First-principles data

DFT-HSE06 run on MoNi2 (Fd-3m), on the lattice of NbNi2 finished: D(E) averaged from about 0.2 eV below to about 0.2 eV above E_F = 0.474 states/eV per atom, spin polarisation near the Fermi level = -17.79 %, maximum site-projected spin moment = 0.930 μB
LAK run on hexagonal InNSc2 (P63/mmc), on the lattice of Y2InN finished: D(E) averaged from about 0.2 eV below to about 0.2 eV above E_F = 0.628 states/eV per atom
r2SCAN+rVV10 run on NiSi2 (Fm-3m), -1% biaxial strain in the (001) plane finished: D(E) averaged from about 0.2 eV below to about 0.2 eV above E_F = 0.270 states/eV per atom, ⟨v_F⟩ = 6.534 10⁵ m/s, ħω_p (directional average) = 5.281 eV, unscreened plasma energy in the basal plane = 5.176 eV, c-axis Drude plasma frequency = 5.486 eV, product of resistivity and electron mean free path, averaged over directions = 14.08 10⁻¹⁶ Ω m² [experiment: unstrained NiSi2 (Fm-3m): plasma energy 4.6 eV (Drude fit to optical constants); unstrained NiSi2 (Fm-3m): plasma energy 4.6 eV]
DFT-PBEsol run on cubic NiPd (Pm-3m) finished: D(E) averaged from about 0.2 eV below to about 0.2 eV above E_F = 1.609 states/eV per atom, ⟨v_F⟩ = 2.755 10⁵ m/s, spin polarisation near the Fermi level = -47.81 %, maximum site-projected spin moment = 0.730 μB
DFT (LDA) run on InAlSe2 (P-1), on the lattice of InAlS2 finished: D(E) averaged from about 0.2 eV below to about 0.2 eV above E_F = 0.050 states/eV per atom
rVV10 run on trigonal S4Te2Zr3 (P3m1) finished: D(E) averaged from about 0.2 eV below to about 0.2 eV above E_F = 0.285 states/eV per atom, shear modulus (VRH average) = 19.71 GPa, VRH-averaged elastic modulus E = 49.43 GPa, elastic stiffness c11 = 95.62 GPa, elastic stiffness c12 = 22.01 GPa, elastic stiffness c13 = 12.65 GPa
DFT (LDA) run on tetragonal Sc2Te (I4/mmm), +3% biaxial strain in the (001) plane, other dimensions held finished: D(E) averaged from about 0.2 eV below to about 0.2 eV above E_F = 1.014 states/eV per atom, energy relative to the unstrained structure = 21.30 meV/atom, mean in-plane stress σ_∥ (positive = tensile) = 4.811 GPa
DFT-HSE06 run on cubic Mo4ScZr (F-43m) finished: D(E) averaged from about 0.2 eV below to about 0.2 eV above E_F = 0.599 states/eV per atom, shear modulus (VRH average) = 65.67 GPa, VRH-averaged elastic modulus E = 176.7 GPa, elastic stiffness c11 = 261.7 GPa, elastic stiffness c12 = 155.2 GPa, elastic stiffness c44 = 75.58 GPa